As measured, V2Cd2O7 (P-1) has a volume of 12.79 Å³/atom (296 K, diffraction). Within DFT-PBEsol, thortveitite-type V2Cd2O7 is found to have a V/N of 13.9 Å³ per atom.

Within r2SCAN+D3(BJ), S substituting for Br (site 1 of 3) in C6NH6Br3 (P21/m) (1 in 6) is found to have an a of 8.276 Å, a length of lattice vector b of 6.481 Å, a c-axis lattice parameter of 8.454 Å, a mean distance between the dopant and the closest atom of 1.697 Å and a change in cell volume per atom of -0.761 %.